First-principles data

InAl4As2Sb3 in Cm, -1% uniaxial strain along [010] by DFT (r2SCAN) => volume 27 Å³ per atom
PbTe in #194, +0.8% [11-20] uniaxial strain by SevenNet-l3i5 (machine-learned potential) => volume 36 Å³ per atom [lab value: unstrained PbTe (Fm-3m): volume 33.36 Å³/atom (120 K, diffraction)]
Zn2ZrO4 in #55 by rigid-ion Morse (force field) => bulk modulus 178 GPa
Sr2Sb2O7 in #74 by DFT (PBEsol) => lowest optical phonon at the zone centre (negative if imaginary) 57.45 cm⁻¹, mean electronic relative permittivity 4.119, long-wavelength refractive index (mean over directions) 2.030
NbPd2Zn3 in #99 by DFT (r2SCAN) (remark: without LO-TO splitting) => highest zone-center phonon frequency 221 cm⁻¹
TiNiGe in #62, -0.75% (001) biaxial strain by HISS => volume 13 Å³ per atom
KRbTl2O2 in #8, -0.8% (010) biaxial strain by DFT (r2SCAN) => computed band gap 1.6 eV
TaTiCN in #187 by SevenNet-0 (machine-learned potential) => shear modulus (Hill average) 97.41 GPa, Young's modulus (Hill average) 258.5 GPa, elastic constant C11 427.0 GPa, elastic constant C12 159.5 GPa, elastic constant C13 124.0 GPa, elastic constant C33 580.9 GPa
VFeRhPt in #47, +1% [001] uniaxial strain by PBEsol+SOC (remark: doubtful) => net magnetic moment 0.4 μB per atom
Sc3RuAg2 in #123, +2% [001] uniaxial strain by PET-OMat-S (machine-learned potential) => volume 19 Å³ per atom
Ba2Ir2Zn in #71 by DFT (PBEsol) => formation energy -0.2 eV per atom
TaNb2Mo5 in I4/mmm by PET-OMat-S (machine-learned potential) => bulk modulus 224 GPa
PdNiGeSi in #26 by SevenNet-0 (machine-learned potential) (remark: doubtful: it relaxed to a cell whose proportions differ from the given one's by over 8%) => bulk modulus 140 GPa
Cs3NaMoWO8 in #156, -0.5% (0001) biaxial strain by DFT (r2SCAN) (remark: without LO-TO splitting) => highest zone-center phonon frequency 940 cm⁻¹
La2RuSe in #123 by hybrid DFT (HSE06) => bulk modulus 69 GPa
Cd2HgS2Te in #156 by M11 => computed band gap 4.3 eV
Nb4V2C3 in P31m by hybrid DFT (HSE06) => lowest optical phonon at the zone centre (negative if imaginary) 159.8 cm⁻¹
TiAuAl in #189 by MS-PBEl => volume 17 Å³ per atom
Zr2PbGeS6Se2 in Cm, +1% biaxial strain in the (100) plane, other dimensions held by PET-MAD-S 1.6+D3(BJ) (machine-learned potential) => lowest optical phonon at the zone centre (negative if imaginary) 30.43 cm⁻¹
NaCuS in P63/mmc by DFT (r2SCAN) => volume 18 Å³ per atom
GeSe2 in #43 by DFT (PBEsol) (remark: without LO-TO splitting) => highest zone-center phonon frequency 314 cm⁻¹
KGaSe2 in C2/c by DFT (PBEsol) => formation energy -0.9 eV per atom
C3H12GaN in #160 by vdW-DF2 => formation energy -0.1 eV per atom
GaNbO4 in #12 by hybrid DFT (HSE06) => computed smallest direct gap 5.521 eV
YGa3Al2N6 in P-4m2 by B3LYP => computed smallest direct gap 3.369 eV
SnGe in F-43m by SOGGA => density of states within about 0.4 eV of the Fermi level 0.062 states/eV per atom, energy of mixing from Ge and Sn in the Fd-3m structure 30.69 meV/atom
stannite Cu2CdSiTe4 in I-42m, +3% biaxial strain in the (110) plane, other dimensions held by DFT (r2SCAN) => lowest optical phonon at the zone centre (negative if imaginary) 47.54 cm⁻¹
Sc3Bi2Te in #12 by hybrid DFT (HSE06) => volume 26 Å³ per atom
Ca2RhGaN in #123 by DFT (PBEsol) => lowest optical phonon at the zone centre (negative if imaginary) 15.83 cm⁻¹
InGaAl6N8 in P3m1 by HISS => computed smallest direct gap 3.027 eV
Fr2CuAgTiS4 in C222, -2% uniaxial strain along [010] by Hartree-Fock => computed smallest direct gap 9.676 eV
In2WO6 in #162 by DFT-LDA => elastic constant C44 126.4 GPa, highest zone-centre vibration of the computed cell 836.8 cm⁻¹, Poisson's ratio (Hill average) 0.299, longitudinal speed of sound in a polycrystal 6.592 km/s, transverse speed of sound in a polycrystal 3.527 km/s, elastic Debye temperature 518.0 K